Simulation summary

crystal, space group, functional, remark, result, observed
Mn7S2Cl10, P-3m1, r2SCAN+U+rVV10, -, formation enthalpy -1.52 eV per atom, -
HfPbNa2F8, I-4, HSE06, -, calculated band-gap energy 7.14 eV, -
IrPS, Pca21, r2SCAN+rVV10, -, formation enthalpy -0.90 eV per atom, -
MnZnSe2, Pna21, r2SCAN+rVV10, -, theoretical density 4.91 g cm⁻³; decomposition energy ΔEd (compound minus competing phases) 22 meV per atom; cohesive energy (E_coh) 3.49 eV per atom, "Zn0.5Mn0.5Se (alloy, wurtzite, P63mc): density = 4.7869 g/cm³ (X-ray density, X-ray diffraction)"
Al2Ru2Nd2B, I4/mmm, PBE, 4f moments left out, net spin moment 0.00 μ_B/atom, -
behierite (TaBO4), -, r2SCAN, -, bulk modulus of elasticity 299 GPa; modulus of rigidity 171 GPa; elastic modulus 432 GPa, -
Ba2NiTaO6, R-3m, r2SCAN+U, -, average volume per atom 14.0 Å³/atom, -
Ac2ZnK2S5, P3m1, r2SCAN+rVV10, -, net spin moment 0.00 μ_B/atom, -
AuYNa2O3, P4/mmm, r2SCAN+rVV10, -, formation enthalpy -2.13 eV per atom, -
Co2N, Pnnm, r2SCAN+rVV10, -, net spin moment 0.00 μ_B/atom, -
Zn2SrP2, P-3m1, LAK, -, theoretical density 4.40 g cm⁻³; decomposition energy ΔEd (compound minus competing phases) -104 meV per atom, -
ZnYSi, I41md, r2SCAN, -, modulus of rigidity 68 GPa; elastic modulus 164 GPa, -
O3-type TiNaS2, -, r2SCAN, -, average volume per atom 18.4 Å³/atom, volume = 17.87 Å³/atom (diffraction)
Cu2S, P4212, r2SCAN+rVV10, -, theoretical density 5.42 g cm⁻³; cohesive energy (E_coh) 3.95 eV per atom; density of states at the Fermi level 0.03 per eV per atom, "Cu2S (chalcocite, P21/c): density = 5.8 g/cm³ (specific gravity); Cu2S (phase not stated): cohesive energy = 3.55 eV per atom (heats of formation)"
AuCsI2, I41/amd, HSE06, -, calculated smallest direct gap 3.87 eV, -
CoMgSe2, R3m, HSE06, -, calculated band-gap energy 2.82 eV, -